Simulation summary

| compound | space group | lab value | theory | result |
|---|---|---|---|---|
| Na2FeSe2 | Ibam | - | r2SCAN+rVV10 | theoretical density 3.82 g/cm3; cohesive energy 3.47 eV/atom |
| CuMgSc2S4 | P2/m | - | the learned potential PET-MAD, at its own relaxed structure and not DFT's | MLIP-relaxed volume 17.38 Å³/atom; formation energy from geometry optimization with a machine learning interatomic potential alone -1.633 eV/atom; energy above hull after MLIP-only relaxation 175 meV atom⁻¹ |
| Cs2Te5 | Cmcm | - | hybrid DFT (HSE06) | calculated E_g (direct) 0.91 eV |
| K4Fe3Cl12 | I4/m | - | r2SCAN+U+rVV10 | net magnetic moment μ 0.00 Bohr magnetons per atom |
| URu3B2 (10-10) surface | P6/mmm | - | DFT (r2SCAN) | surface formation energy 2.42 J/m^2 |
| RaPtI6 | F-43m | - | r2SCAN+rVV10 | E_form -0.83 eV/atom |
| CsZn4P3 | P4/mmm | - | HSEsol | net magnetic moment μ 0.00 Bohr magnetons per atom |
| BaGa2SiTe6 | P1 | - | r2SCAN+rVV10 | E_form -0.66 eV/atom |
| La2CuZrO6 | P21/c | - | r2SCAN+rVV10 | atomic volume 13.3 Å³/atom |
| Pb2CrOsO6 | R-3 | - | r2SCAN+rVV10 | theoretical density 10.40 g/cm3; decomposition energy (negative if stable) 32 meV atom⁻¹; cohesive energy 5.12 eV/atom |
| 5H-CaAlSi | P-6m2 | - | DFT (r2SCAN) | atomic volume 22.2 Å³/atom |
| Hf3Ni2Si3 | Cmcm | volume 15.35 Å³/atom (diffraction) | DFT (PBE) | atomic volume 15.3 Å³/atom |